Calculated properties

Pb$_{4}$Se$_{5}$Sn (I$\bar{4}$m2), using the ZnPb$_{4}$Se$_{5}$ cell parameters by GGA-PBEsol -> average nearest-neighbour interatomic distance 2.819 Å, average distance from the Sn site to its 4 nearest neighbors 2.774 Å
Be$_{2}$F$_{6}$Zn (C222) by r2SCAN meta-GGA -> atomic volume 14.9 Å³ per atom
tantalum arsenide (TaAs) (I4$_{1}$md) by DFT-LDA (remark: without LO-TO splitting) -> top zone-centre optical mode 263 cm-1 [experiment: highest zone-centre phonon = 260.9 cm⁻¹ (non-centrosymmetric body-centred tetragonal, single crystal, 300 K, polarized Raman scattering)]
Cl$_{3}$P$_{3}$Pb$_{2}$Ti$_{2}$ (P$\bar{6}$m2), at 1.5 GPa by MACE-MPA-0 (machine-learned potential) -> atomic volume 20.8 Å³ per atom